Computed values

When CSi (4H, P63mc) is measured, the band gap is 3.2 eV (300 K). DD-r2SCANH gives CSi (Amm2, orthorhombic) a computed widest band gap in the vicinity of the Fermi level of 1.128 eV and a computed electronic gap between occupied and empty levels of 1.128 eV.

DFT-HSE06 gives a substitutional mercury impurity at the gallium site (Hg_Ga) (site 1 of 3) in Ga₇Te₁₀ (gallium telluride) (R32, rhombohedral) (1 in 14) a computed widest band gap in the vicinity of the Fermi level of 1.624 eV and a computed electronic gap between occupied and empty levels of 0.000 eV.

Experiment gives undoped GeO2 (rutile, P42/mnm) a band gap of 4.68 eV. DFT-HSE06 predicts that Sb substituting for Ge in α-cristobalite GeO2 (P41212) (1 in 8) has a computed widest band gap in the vicinity of the Fermi level of 2.104 eV, a computed electronic gap between occupied and empty levels of 1.721 eV, a net magnetic moment of the simulation cell (spin only) of 1 μB and a largest local magnetic moment (spin contribution) of 0.325 μB.

DFT-HSE06 gives a nanosheet of Se₄TeV a computed widest band gap in the vicinity of the Fermi level of 0.353 eV and a computed electronic gap between occupied and empty levels of 0.353 eV.

HISS predicts that a sheet of Hf2Pt2S3Se5 has a computed widest band gap in the vicinity of the Fermi level of 1.642 eV and a computed electronic gap between occupied and empty levels of 1.642 eV.

In the lab, undoped In2O3 (corundum type, R-3c) shows a band gap of 3.0 eV (approximate). DFT-HSE06 predicts that a substitutional sodium impurity at the indium site (Na_In) in corundum-type In₂O₃ (R3̄c, rhombohedral) (1 in 16) has a computed widest band gap in the vicinity of the Fermi level of 1.798 eV, a computed electronic gap between occupied and empty levels of 0.441 eV, a net magnetic moment of the simulation cell (spin only) of 2 μB and a largest local magnetic moment (spin contribution) of 0.283 μB.

DFT-r2SCAN gives a neutral titanium antisite on the germanium site (Ti_Ge) in natisite-type GeNa₂O₅Ti (36-atom cell) a computed widest band gap in the vicinity of the Fermi level of 3.884 eV and a computed electronic gap between occupied and empty levels of 3.884 eV.

DFT-HSE06 predicts that a neutral missing indium atom (v_In) (site 4 of 5) in In₇AlAs₈ (indium aluminum arsenide) (Pmm2, orthorhombic) (32-atom cell) has a computed widest band gap in the vicinity of the Fermi level of 0.458 eV and a computed electronic gap between occupied and empty levels of 0.000 eV.

As measured, BiInS3 (Pnma) has a band gap of 1.3 eV (film, 500 nm, optical absorption). DFT (LDA) gives a substitutional arsenic impurity at the bismuth site (As_Bi) in BiInS₃ (bismuth indium sulfide) (Pnma, orthorhombic) (1 in 8) a computed widest band gap in the vicinity of the Fermi level of 1.358 eV and a computed electronic gap between occupied and empty levels of 1.358 eV.

In experiments on undoped BaSnO3 (perovskite, Pm-3m), the band gap is 3.1 eV. DFT-HSE06 predicts that Fe substituting for Sn in cubic BaSnO3 (Pm-3m) (1 in 8) has a computed widest band gap in the vicinity of the Fermi level of 1.863 eV, a computed electronic gap between occupied and empty levels of 0.000 eV, a net magnetic moment of the simulation cell (spin only) of 4 μB and a largest local magnetic moment (spin contribution) of 3.849 μB.

DFT-HSE06 predicts that Ba₃Cs₂Cu₂S₁₀Sb₂ (P1̄, triclinic) has a computed widest band gap in the vicinity of the Fermi level of 2.458 eV and a computed electronic gap between occupied and empty levels of 2.458 eV.

Experiment gives undoped Gd2Sn2O7 (Fd-3m) a band gap of 4.9 eV (experimental value quoted from Pei et al.). DD-RSH-CAM predicts that a substitutional vanadium impurity at the tin site in Gd₂Sn₂O₇ (gadolinium tin oxide) (Fd3̄m, cubic) (1 in 8) (remark: doubtful) has a computed widest band gap in the vicinity of the Fermi level of 5.492 eV.

BEEF-vdW predicts that Ag₈As₈K₁₁Na₄Sr (Cm, monoclinic) has a computed widest band gap in the vicinity of the Fermi level of 0.825 eV and a computed electronic gap between occupied and empty levels of 0.000 eV.

DFT (LDA) predicts that a neutral S vacancy (3-fold site) in Rb2CaZn2S4 (C2/m) (36-atom cell) has a computed widest band gap in the vicinity of the Fermi level of 1.718 eV and a computed electronic gap between occupied and empty levels of 1.718 eV.

As measured, BiI (C2/m) has a band gap of 0.14 eV (ARPES on cleaved). HSEsol gives a neutral missing iodine atom (v_I) (site 1 of 2) in beta-BiI (24-atom cell) (remark: doubtful) a computed widest band gap in the vicinity of the Fermi level of 0.609 eV and a computed electronic gap between occupied and empty levels of 0.609 eV.

DFT-HSE06 predicts that a substitutional yttrium impurity at the lanthanum site (Y_La) in B₂LaO₆Sc (R3̄, rhombohedral) (1 in 4) has a computed widest band gap in the vicinity of the Fermi level of 6.587 eV and a computed electronic gap between occupied and empty levels of 6.587 eV.

DD-r2SCANH gives a neutral S-on-Bi antisite in ScBi2S4Br (C2/m) (48-atom cell) a computed widest band gap in the vicinity of the Fermi level of 1.249 eV, a computed electronic gap between occupied and empty levels of 1.249 eV, a net magnetic moment of the simulation cell (spin only) of 1 μB and a largest local magnetic moment (spin contribution) of 0.215 μB.

r2SCANh predicts that a neutral missing hafnium atom (v_Hf) in Hf₂Pt₂AlSb (hafnium platinum aluminum antimonide) (Fdd2, orthorhombic) (24-atom cell) (remark: doubtful: the moment doesn't fit the electron count, so bands are partly filled on this k-mesh) has a computed widest band gap in the vicinity of the Fermi level of 0.816 eV, a computed electronic gap between occupied and empty levels of 0.000 eV, a net magnetic moment of the simulation cell (spin only) of 1.002 μB and a largest local magnetic moment (spin contribution) of 0.105 μB.

Measurements on Ga2S3 (Cc) find a band gap of 2.8 eV. TASK predicts that hexagonal Ga₂S₃ (P6₁, hexagonal) has a computed widest band gap in the vicinity of the Fermi level of 3.190 eV and a computed electronic gap between occupied and empty levels of 3.190 eV.

HSE03 predicts that Se substituting for S in MgSO4 (I-4) (1 in 4) has a computed widest band gap in the vicinity of the Fermi level of 6.403 eV and a computed electronic gap between occupied and empty levels of 6.403 eV.

Measurements on Zn0.75Mg0.25S (alloy, P63mc) find a band gap of 3.95 eV (film, 300 K, optical transmission). DFT-HSE06 predicts that MgZn3S4 (P-43m) has a computed widest band gap in the vicinity of the Fermi level of 3.583 eV and a computed electronic gap between occupied and empty levels of 3.583 eV.

HISS gives In₇FeSe₈ (indium iron selenide) (Pm, monoclinic) (middle pair) a computed widest band gap in the vicinity of the Fermi level of 0.591 eV, a computed electronic gap between occupied and empty levels of 0.104 eV, a net magnetic moment of the simulation cell (spin only) of 6 μB and a largest local magnetic moment (spin contribution) of 3.456 μB.

DFT-HSE06 predicts that a substitutional sulfur impurity at the oxygen site (S_O) in Cl₂N₂O₄PdRb₂ (Cmce, orthorhombic) (1 in 16) has a computed widest band gap in the vicinity of the Fermi level of 3.124 eV and a computed electronic gap between occupied and empty levels of 3.124 eV.

r2SCAN+rVV10 gives a neutral zirconium antisite on the iodine site (Zr_I) (site 2 of 2) in ZrRuI₆ (zirconium ruthenium iodide) (P31m, trigonal) (24-atom cell) a computed widest band gap in the vicinity of the Fermi level of 0.458 eV.